r2SCAN meta-GGA predicts that orthorhombic AlZrSc5Sn in Amm2 has a density of 4.328 g/cm³, a mean distance to the nearest neighbour of 3.087 Å, a lattice constant a of 5.101 Å, a lattice constant b of 6.316 Å, a lattice constant c of 11.00 Å and a mean distance from the Al site to its 12 nearest neighbours of 3.141 Å. DFT (PBEsol) predicts that PbZn4SSe4 in I-4m2 (remark: without LO-TO splitting) has a highest zone-center phonon frequency of 288 cm⁻¹. BLYP gives monoclinic NaScAs2O7 in C2 (+2% biaxial strain in the (001) plane, other dimensions held) an energy relative to the unstrained cell of 6.095 meV/atom and a mean in-plane stress, positive in tension of 3.316 GPa. HSE06 hybrid DFT predicts that cubic WSi in P213 (+4.5% uniaxial strain along [111], other dimensions held) has a theoretical band gap of 0.00 eV. rMGGAC predicts that rhombohedral mercuric oxide (HgO) in R3m has a theoretical band gap of 0.00 eV. When HgO (Pnma) is measured, the band gap is 2.19 eV (powder, photoconductivity). r2SCAN meta-GGA gives FePd2PtNi4 in Pm a net magnetic moment of 0.94 μB per atom. SevenNet-0 (machine-learned potential) predicts that monoclinic Y2WMoGe2C in Cm has a formation energy of -0.57 eV per atom. PET-OMAD-S (machine-learned potential) predicts that tetragonal AlTi4Mo5 in P4/mmm has a volume of 15.3 Å³ per atom. r2SCAN meta-GGA predicts that MnTa3B4 in Pmm2 (on the lattice of TiTa3B4) has a mean distance to the nearest neighbour of 2.118 Å and a mean distance from the Mn site to its 7 nearest neighbours of 2.375 Å. optPBE-vdW predicts that rhombohedral Hf7Ni6 in R-3m has a formation energy of -0.37 eV per atom. HSE06+D3(BJ) predicts that monoclinic Hf2SnTe6 in C2/m has a theoretical band gap of 0.00 eV. HSE06 hybrid DFT predicts that tetragonal Nb8Cu in I4/mmm has a volume of 17.3 Å³ per atom. HSE06 hybrid DFT predicts that Ag3CuBr8 in R-3m (at 2 GPa) has a theoretical band gap of 0.00 eV. HSE06 hybrid DFT predicts that orthorhombic Cd3Zn2S4Se in Imm2 has a theoretical smallest direct gap of 0.967 eV. DFT-LDA predicts that trigonal silver indium sulfide (AgInS2) in P3m1 has a lowest optical phonon at the zone centre (negative if imaginary) of 30.51 cm⁻¹. DFT (PBEsol) predicts that trigonal Cd4STe3 in P3m1 has a shear modulus (Hill average) of 13.96 GPa, a Young's modulus (Hill average) of 37.88 GPa, an elastic constant C11 of 63.13 GPa, an elastic constant C12 of 35.73 GPa and an elastic constant C13 of 30.97 GPa. HSEsol predicts that monoclinic Sn2ReS3Se3 in Cm has a density of states within about 0.2 eV of the Fermi level of 0.122 states/eV per atom. DFT (PBEsol) gives cubic Na3TeF in Pm-3m (+1.5% biaxial strain in the (001) plane) a volume of 20.7 Å³ per atom. HSE06 hybrid DFT gives PbO2 in C2/m a theoretical band gap of 0.71 eV. In experiments on PbO2 (β, P42/mnm), the optical gap is 1.7 eV. MS-B86bl gives orthorhombic TiFe2Si3 in Cmmm a density of states within about 0.2 eV of the Fermi level of 0.632 states/eV per atom. r²SCAN+rVV10 predicts that PdP2F12 in P-1 has a formation energy of -2.48 eV per atom. DFT (PBEsol) predicts that trigonal Mo3Co2NiSi3 in P3m1 (+2% uniaxial strain along [1-100]) has a density of states within about 0.2 eV of the Fermi level of 0.589 states/eV per atom, an energy relative to the unstrained cell of 1.255 meV/atom and a uniaxial stress, positive in tension of 1.566 GPa. r2SCAN meta-GGA gives tetragonal Mg2Cd3Se5 in I-4m2 a volume of 27.8 Å³ per atom. PET-OMat-S (machine-learned potential) predicts that O3-sodium cobalt oxide in R-3m (+0.5% uniaxial strain along [1-100]) has an energy relative to the unstrained cell of 0.201 meV/atom and a uniaxial stress, positive in tension of 1.344 GPa. PBE0 predicts that SbCl5 in P63/mmc has a theoretical smallest direct gap of 3.907 eV. DFT (PBEsol) gives orthorhombic TaWAs2 in Imm2 a lowest optical phonon at the zone centre (negative if imaginary) of 102.0 cm⁻¹. HSEsol gives rhombohedral TmAgTe2 in R-3m a theoretical band gap of 0.00 eV. r2SCAN meta-GGA predicts that orthorhombic nickel digermanide (NiGe2) in Cmce (-1% biaxial strain in the (010) plane) has a lattice constant a of 10.73 Å, a lattice constant b of 5.778 Å, a lattice constant c of 5.666 Å, a density of 7.715 g/cm³, a mean distance to the nearest neighbour of 2.471 Å and a shortest distance from Ge to its first shell of neighbours of 2.467 Å. In experiments on NiGe2 (Cmce), a = 10.83, b = 5.763, c = 5.762 Å (on the paper's own axes). r²SCAN+D3(BJ) gives monoclinic VMo3SSe7 in Pm a density of states within about 0.4 eV of the Fermi level of 0.294 states/eV per atom. rSCAN gives tetragonal EuPtGe3 in I4mm (on the lattice of EuCoGe3) a net magnetic moment of 1.36 μB per atom. In the lab, unstrained EuPtGe3 (BaNiSn3-type tetragonal, I4mm) shows a saturation moment per atom of 1.3 μB (single crystal, in a saturating field, 1.85 K, magnetisation). SevenNet-l3i5 (machine-learned potential) predicts that tetragonal LiLa2AuO2S2 in P-4m2 has a volume of 18.6 Å³ per atom. DFT (PBEsol) gives monoclinic CsRbK2Pt2Te4 in C2 (+1% biaxial strain in the (010) plane, other dimensions held) an energy relative to the unstrained cell of 1.520 meV/atom and a mean in-plane stress, positive in tension of 0.705 GPa.